{"compound": "Al2Rh2Y", "space_group": "I4/mmm, no. 139", "method": "DFT-r2SCAN", "energy of formation [eV/atom]": -0.9}
{"compound": "NbMo", "space_group": "R-3m", "method": "PET-OMAD-S (machine-learned potential)", "energy of formation [eV/atom]": 0.3}
{"compound": "ordered Mg0.2Cd0.8S0.2Te0.8", "space_group": "I-4m2, no. 119", "method": "BLYP", "remark": "doubtful: it includes the strain energy of another functional's geometry", "energy of formation [eV/atom]": -0.6}
{"compound": "CrV", "space_group": "Imma, no. 74", "method": "SCAN", "remark": "doubtful: it includes the strain energy of another functional's geometry", "energy of formation [eV/atom]": -0.1}
{"compound": "SnIn2ZnN4", "space_group": "Pm, no. 6", "method": "DFT-HSE06", "energy of formation [eV/atom]": 0.1}
{"compound": "TiAlNaSe4", "space_group": "I-4, no. 82", "method": "SCAN", "energy of formation [eV/atom]": -1.1}
{"compound": "Ti2TaNbCo2Al10", "space_group": "I4/mmm", "method": "DFT (LDA)", "remark": "doubtful: it includes the strain energy of another functional's geometry", "energy of formation [eV/atom]": -0.3}
{"compound": "Cu7Ag3", "space_group": "C2/m, no. 12", "method": "DFT-PBEsol", "energy of formation [eV/atom]": 0.1}
{"compound": "AlFeO4", "space_group": "P21/c, no. 14", "method": "DFT-r2SCAN", "remark": "not the ground state", "energy of formation [eV/atom]": -2.0}
{"compound": "WAlInS6", "space_group": "P-31c, no. 163", "method": "DFT-r2SCAN", "energy of formation [eV/atom]": -0.6}
{"compound": "Hg2SnPbSe4", "space_group": "R3m, no. 160", "method": "SG4", "remark": "doubtful: it includes the strain energy of another functional's geometry", "energy of formation [eV/atom]": -0.3}
{"compound": "FeBaGeO6", "space_group": "P312, no. 149", "method": "vdW-DF-C09", "remark": "doubtful: it includes the strain energy of another functional's geometry", "energy of formation [eV/atom]": -1.8}
{"compound": "Ruddlesden-Popper ZrBa2O4", "space_group": "I4/mmm, no. 139", "method": "DFT-r2SCAN", "energy of formation [eV/atom]": -3.4}
{"compound": "CuSi", "space_group": "F-43m", "method": "DFT-r2SCAN", "energy of formation [eV/atom]": 0.7}
{"compound": "La3SnN2", "space_group": "I4/mmm", "method": "AM05", "energy of formation [eV/atom]": -1.2}
{"compound": "SnHgAu2S2Te2", "space_group": "Fmm2, no. 42", "method": "DFT-r2SCAN", "energy of formation [eV/atom]": -0.1}
{"compound": "Mg2AuGaSe4", "space_group": "I-42m", "method": "DFT-PBEsol", "energy of formation [eV/atom]": -0.7}
{"compound": "CdBa2S3", "space_group": "Pnma, no. 62", "method": "DFT (LDA)", "remark": "doubtful: it includes the strain energy of another functional's geometry", "energy of formation [eV/atom]": -1.7}
{"compound": "RhTa", "space_group": "Pmma, no. 51", "method": "DFT-HSE06", "energy of formation [eV/atom]": -0.6}
{"compound": "tetragonal perovskite sodium tantalate", "method": "DFT-r2SCAN", "remark": "doubtful: it includes the strain energy of another functional's geometry", "energy of formation [eV/atom]": -2.9, "lab value": "NaTaO3 (orthorhombic perovskite, Pnma): formation enthalpy -1378 kJ/mol, or -2.856 eV/atom (powder, 298 K, oxide melt solution calorimetry with thermochemical cycle)"}
{"compound": "CsSnI2Br", "space_group": "Pmmm", "method": "optB88-vdW", "energy of formation [eV/atom]": -1.4}
{"compound": "Hf2Ti6SiGe3", "space_group": "C2", "method": "DFT-PBEsol", "energy of formation [eV/atom]": -0.7}
{"compound": "NbLu3O7", "space_group": "Pnma, no. 62", "method": "DFT (LDA)", "remark": "doubtful: it includes the strain energy of another functional's geometry", "energy of formation [eV/atom]": -3.6}
{"compound": "Cr8WTaHf2", "space_group": "P-4m2, no. 115", "method": "MACE-MPA-0 (machine-learned potential)", "energy of formation [eV/atom]": -0.1}
{"compound": "Ag2P2S7", "space_group": "C2/m, no. 12", "method": "DFT-r2SCAN", "energy of formation [eV/atom]": 0.0}
{"compound": "GaZnPt2Ca", "space_group": "P4/nmm, no. 129", "method": "r2SCAN+D3(BJ)", "energy of formation [eV/atom]": -0.9}
{"compound": "HfTiIr4Zn2", "space_group": "I-4m2", "method": "DFT-PBEsol", "energy of formation [eV/atom]": -0.6}
{"compound": "Hg3Cs3P2", "space_group": "R-3m, no. 166", "method": "DFT-r2SCAN", "energy of formation [eV/atom]": -0.1}
{"compound": "PbBa2S3", "space_group": "P-3m1, no. 164", "system": "P3m1 order with 17% unlike pairs", "method": "DFT (LDA)", "remark": "doubtful: it includes the strain energy of another functional's geometry", "energy of formation [eV/atom]": -1.7}
{"compound": "Al4ScY3", "space_group": "Im-3m, no. 229", "method": "PET-OMAD-S (machine-learned potential)", "energy of formation [eV/atom]": -0.4}
{"compound": "HfAg3NaTe4", "space_group": "P-43m, no. 215", "method": "DFT-r2SCAN", "energy of formation [eV/atom]": -0.6}
{"compound": "Nb2W2C3", "space_group": "C2/m, no. 12", "method": "DFT-PBEsol", "energy of formation [eV/atom]": -0.4}